Simulation summary

tungsten disulphide, ultrathin sheet, 2L, parallel, top-layer S over bottom-layer W; HSE06@PBE (remark: doubtful); ionization energy 5.5 eV
Ba3SrSb2 in No. 71; MACE-MPA-0 (machine-learned potential); shear modulus (Hill average) 12.83 GPa; Young's modulus (Hill average) 32.50 GPa; highest zone-centre vibration of the computed cell 107.6 cm⁻¹
AlGaP2O8 in C2, 1 + 1 superlattice; MACE-MPA-0 (machine-learned potential); volume 16 Å³/atom
SrNaInHg in No. 123, 2/2 superlattice; r2SCAN meta-GGA; volume 29 Å³/atom
BaSrCd4As4 in P-3m1, 2 + 2 superlattice; PBE0@PBE (remark: doubtful: differences from other cells or methods may come from unequal k-meshes, smearings or other settings); computed band gap 1.4 eV
fcc palladium; DFT-LDA (remark: doubtful); density of states within about 0.4 eV of the Fermi level 1.600 states/eV per atom
AgCu2Sn in No. 25; DFT (PBEsol); volume 15 Å³/atom
Fe2MnCoB4 in No. 6, 2/2 superlattice; DFT (PBE); net moment 0.5 μB/atom
bismuth(III) telluride, ultrathin sheet, parallel bilayer, Te-on-Te stacking; DFT-LDA; computed band gap 0.7 eV
LaLuGeI2, sheet, two layers, parallel, I over Lu; HSE06 hybrid DFT (remark: doubtful: the run may have ended in a false, metastable or unconverged electronic or spin state); ionization energy 4.7 eV
GeBiSbS4, ultrathin sheet; rev-vdW-DF2 (remark: doubtful: the gap is so narrow that the bands may be crossed or inverted); computed band gap 0.0 eV
gallium(II) selenide, ultrathin sheet; PBE+D3(BJ); energy of formation -0.5 eV/atom
FeNi2 in P-6m2; r2SCAN meta-GGA; net moment 1.4 μB/atom; vs measured: FeNi2 (alloy, Fm-3m): saturation moment per atom 1.444 μB (2 K, SQUID)
ZnCNi3 in No. 221; DFT (PBE); lattice constant a 3.774 Å; density 7.832 g/cm³; mean distance to the nearest neighbour 2.043 Å; mean distance from Ni to its 2 nearest neighbours 1.887 Å
Au2Pd3 in No. 71; DFT (PBEsol); volume 15 Å³/atom
PtNiZn2 in No. 47; MACE-MPA-0 (machine-learned potential); energy of formation -0.4 eV/atom
zinc-blende aluminium phosphide in No. 216; PBE+D3(BJ); bulk modulus 89 GPa; vs measured: bulk modulus 95 GPa
BaSrCuO2Br in No. 160, 1/1 superlattice; DFT-LDA; density 4.886 g/cm³; mean distance to the nearest neighbour 2.235 Å; lattice constant a 4.086 Å; lattice constant c 28.23 Å; mean distance from Ba to its 3 nearest neighbours 2.487 Å; mean distance from Sr to its 3 nearest neighbours 2.422 Å
PbBr2, sheet, two layers, parallel, Br over Br; DFT-LDA; computed smallest direct gap 2.711 eV
hexagonal nickel(II) selenide; DFT (PBE); density 7.379 g/cm³; mean distance to the nearest neighbour 2.504 Å; lattice constant a 3.702 Å; lattice constant c 5.220 Å; mean distance from Se to its 6 nearest neighbours 2.504 Å; vs measured: density 7.2 g/cm³ (hexagonal, 298 K), a = 3.66, c = 5.35 Å (NiAs type)
ScVAl2Sb2 in F222; DFT (PBEsol); volume 19 Å³/atom
TaVNb2As2P2 in No. 31, 2/2 superlattice; DFT (PBE); density of states within about 0.4 eV of the Fermi level 0.346 states/eV per atom
PdRuNi2Ge2Si2 in Pm, 2 + 2 superlattice; MACE-MPA-0 (machine-learned potential); energy of formation -0.4 eV/atom
ZrPdSn in No. 216; PET-OMat-S (machine-learned potential); volume 22 Å³/atom; vs measured: volume 21.05 Å³/atom (diffraction)
MnAlSi in No. 129; SevenNet-0 (machine-learned potential); bulk modulus 133 GPa
bismuth antimonide in No. 10, 3/3 superlattice; DFT (PBE); volume 34 Å³/atom
MnCrNi2As2 in No. 25, 1/1 superlattice; DFT (PBE); net moment 0.8 μB/atom
BaPtAs in P63/mmc; DFT (PBEsol) (remark: doubtful: it includes the strain energy of another functional's geometry); energy of formation -1.0 eV/atom
hafnium disulphide, ultrathin sheet, bilayer, one layer rotated by 180°, S directly above Hf; DFT-LDA (remark: doubtful); ionization energy 6.4 eV
Ga4PAsSb2 in No. 8; rSCAN; density of states within about 0.4 eV of the Fermi level 0.034 states/eV per atom
TaCrP2 in No. 44; DFT (PBE); energy of formation -0.6 eV/atom
MoSe2, sheet, two layers, parallel, Se over Se; HSE06@PBE; computed band gap 1.9 eV